Calculations on Cs₂ZnSiTe₄ (space group C2) with r²SCAN yield a calculated band gap of 1.9 eV. With r²SCAN, we obtain for mackinawite (FeS) (space group P4/nmm) (spin-restricted) a calculated band gap of 0.0 eV. Measurements on FeS (hexagonal troilite, P-62c) find a band gap of 0.04 eV.